Calculated properties

Q: What does GW (G0W0 from HSE06) give for AlB5N4P2 (space group P-6m2)?
A: The theoretical minimum direct energy gap is 1.966 eV.

Task: estimate the HISS result for C6H7NSe3 (space group P21/m).
Answer: theoretical minimum direct energy gap 2.054 eV

Task: estimate the MACE-MPA-0 (machine-learned potential) result for the nickel aluminum germanide Ni6Al5Ge (space group Cmmm).
Answer: softest optical mode frequency at q = 0 (negative if unstable) 80.65 1/cm

Task: estimate the MACE-MPA-0 (machine-learned potential) result for Y4OTe5 (space group C2/m) (remark: without LO-TO splitting).
Answer: highest Γ-point phonon frequency 643 1/cm

Q: What does r2SCAN-L give for bcc Mo ((111)-plane biaxial strain: -2.25%)?
A: The near-Fermi-level density of states (DOS, window half-width ≈ 0.2 eV) is 0.612 states/eV per atom, the Fermi-surface average of v_F is 8.004 10⁵ m/s, the E_strained − E_unstrained is 21.43 meV/atom and the mean in-plane normal stress in the tension-positive convention is -9.300 GPa.

Q: What does hybrid DFT (HSE06) give for Pb3CdSeTe3 (space group Cm) (+3% biaxial strain in the (001) plane, other dimensions held)?
A: The theoretical band gap is 1.24 eV.

Q: What does SevenNet-l3i5 (machine-learned potential) give for RhNi4 (space group I4/mmm) (+2% biaxial strain in the (001) plane, other dimensions held)?
A: The E_strained − E_unstrained is 12.13 meV/atom and the mean in-plane normal stress in the tension-positive convention is 8.012 GPa.

Task: estimate the DFT-PBEsol result for the indium bismuth selenide InBiSe2 (space group R3m) (55% unlike-species pairs, R3m ordering).
Answer: theoretical band gap 0.00 eV

Task: estimate the HLE17 result for Al5Sb3Se3 (space group Pmm2).
Answer: theoretical minimum direct energy gap 1.455 eV

Task: estimate the DFT (r2SCAN) result for NiRu3Co2 intermetallic (space group Amm2) ((100)-plane biaxial strain: +3%).
Answer: net magnetic moment μ 0.74 μB/atom

Experiment gives GaAs0.75Sb0.25 (alloy, F-43m) a band gap of 1.08 eV (film, 300 K, photoemission).
Q: What does B3LYP give for Ga4SbAs3 (space group Cm) (+1.5% uniaxial strain along [001])?
A: The theoretical band gap is 0.65 eV.

Q: What does DFT (r2SCAN) give for MgNa2SnS4 (space group P-42m) (on the lattice of MgAg2SnS4)?
A: The average electron effective mass is 0.33 mₑ.

Experimentally, Bi3S3O2 (I4/mmm) at ambient pressure has a volume of 20.31 Å³/atom (diffraction).
Q: What does HSE06+D3 give for Bi3S3O2 (space group I4/mmm) (pressurized to 4 GPa)?
A: The cell volume per atom is 19.4 Å^3/atom.

Task: estimate the DFT-PBEsol result for CsAsH (space group C2/m).
Answer: ΔH_f -0.31 eV atom⁻¹

Experimentally, Hf2Ge (I4/mcm) has a band gap of 0 eV (metallic, no gap).
Task: estimate the HSE12s+SOC result for the hafnium germanide Hf2Ge (space group I4/mcm).
Answer: theoretical band gap 0.00 eV

Task: estimate the DFT-PBEsol result for the calcium platinum germanide CaPtGe2 (space group R-3m).
Answer: theoretical band gap 0.00 eV

Task: estimate the r2SCAN+D3(BJ) result for Bi2Sb2STe5 (space group P2/m).
Answer: hole effective mass m_h* harmonically averaged over directions 0.141 mₑ

Task: estimate the DFT-PBEsol result for Zn5STe4 (space group Imm2).
Answer: cell volume per atom 26.0 Å^3/atom

Task: estimate the DFT (r2SCAN) result for UPtSn intermetallic (space group P-62m).
Answer: near-Fermi-level density of states (DOS, window half-width ≈ 0.2 eV) 0.782 states/eV per atom, spin polarization near the Fermi level 72.87 % and largest on-site spin moment 2.578 Bohr magnetons

Q: What does DFT-PBEsol give for the manganese palladium antimonide MnPd5Sb (space group P4/mmm)?
A: The cell volume per atom is 16.2 Å^3/atom.

Q: What does PET-OMAD-S (machine-learned potential) give for the tungsten gallium carbide W2GaC (space group P63/mmc)?
A: The VRH shear modulus G is 78.15 GPa, the Hill-averaged Young's modulus is 207.7 GPa, the C11 is 265.8 GPa, the C12 is 144.0 GPa, the C13 is 178.1 GPa and the C33 is 305.6 GPa.

Q: What does DFT (r2SCAN) give for Pd8Sn3 intermetallic (space group C2/m) (+4.5% [100] uniaxial strain, lateral dimensions fixed)?
A: The ⟨d_NN⟩ is 2.778 Å, the shortest Pd–neighbor distance in the first coordination shell is 2.748 Å and the distance from Pd to its farthest first-shell neighbor is 2.993 Å.

Q: What does AM05 give for MgCuZn2Se4 (space group I-42m) (-1% uniaxial strain along [100]) (remark: doubtful: the average over energy may be far from the value at the Fermi level itself, and can even change the other way)?
A: The near-Fermi-level density of states (DOS, window half-width ≈ 0.2 eV) is 0.640 states/eV per atom.

Q: What does DFT (r2SCAN) give for MgLi5 intermetallic (space group P-62m)?
A: The cell volume per atom is 20.3 Å^3/atom.

In the lab, unstrained CrSi (B20, P213) shows a density of 5.22 g/cm³.
Task: estimate the DFT (r2SCAN) result for CrSi (space group P213) (+1.5% biaxial strain in the (110) plane).
Answer: crystallographic density D_x 5.506 g cm⁻³, ⟨d_NN⟩ 2.297 Å, shortest Cr–neighbor distance in the first coordination shell 2.286 Å, distance from Cr to its farthest first-shell neighbor 2.844 Å and strain component in the direction normal to (110) -0.953 %

Task: estimate the rVV10 result for C7H8N4O (space group P21).
Answer: softest optical mode frequency at q = 0 (negative if unstable) 39.30 1/cm

Task: estimate the MACE-MPA-0 (machine-learned potential) result for the hafnium chromium aluminum nitride Hf4CrAlN2 (space group P-6m2).
Answer: VRH shear modulus G 69.92 GPa, Hill-averaged Young's modulus 177.4 GPa, C11 264.7 GPa, C12 98.61 GPa, C13 68.07 GPa and C33 181.2 GPa

Q: What does DFT-PBEsol give for the scandium telluride ScTe (space group P63/mmc)?
A: The ΔH_f is -1.22 eV atom⁻¹.

Task: estimate the DFT-PBEsol result for the barium palladium gallium arsenide Ba2Pd6GaAs (space group R-3m) (remark: doubtful: the average over energy may be far from the value at the Fermi level itself, and can even change the other way).
Answer: near-Fermi-level density of states (DOS, window half-width ≈ 0.2 eV) 0.325 states/eV per atom

Measurements on S (Fddd) find a volume of 25.78 Å³/atom (diffraction).
Task: estimate the MACE-MPA-0+D3(BJ) (machine-learned potential) result for S (space group R-3m).
Answer: cell volume per atom 22.6 Å^3/atom

Q: What does MACE-MPA-0 (machine-learned potential) give for Co2NiPt3 intermetallic (space group P3m1)?
A: The cell volume per atom is 13.7 Å^3/atom.

Q: What does MACE-MPA-0 (machine-learned potential) give for AgMnPO5 (space group P-1) (remark: without LO-TO splitting)?
A: The highest Γ-point phonon frequency is 904 1/cm.